Comparing methods with experiment: Néel temperature

Mn3(SeO3)3·H2O (P-1). Calculations give 8.4 K with r²SCAN+U. Measurements give 15 K (roughly, by magnetic susceptibility and neutron diffraction).

Li2CoCl4 (Cmmm). Calculations give 10 K with r²SCAN+U fit to orders, Monte Carlo. Measurements give 6.8 K (by magnetic susceptibility, on a powder).

Sr2FeWO6 (P21/c). Calculations give 18 K with r²SCAN+U. Measurements give 39 K (double perovskite), 35 K (roughly, from the magnetic response, on a polycrystal) and 40 K.

nickelbischofite (NiCl2·6H2O). Calculations give 4.1 K with r²SCAN+U+rVV10. In the lab it is 5.34 K (heat capacity anomaly) and 5.3 K (weighted mean of several measurement methods).

orthorhombic LiMnO2. Calculations give 221 K with r²SCAN linear response, Monte Carlo, 140 K with r²SCAN+U fit to orders, Monte Carlo and 220 K with r²SCAN. Experiment gives 261.5 K (by neutron diffraction, on a powder).

LaCuNb2O7Br (P4/mmm). Calculations give 25 K with r²SCAN. Experiment gives 32 K.

FeMoO4Cl (P4/nmm). Calculations give 46 K with r²SCAN+U. Measurements give 70 K (tetragonal layered, approximate, neutron powder diffraction) and 69.2 K (tetragonal layered, 3D ordering, Mössbauer spectroscopy).

CuCrP2S6 (P21/c). Calculations give 30 K with r²SCAN+rVV10. Experiment gives 32 K (for Cr, of the Cr moments).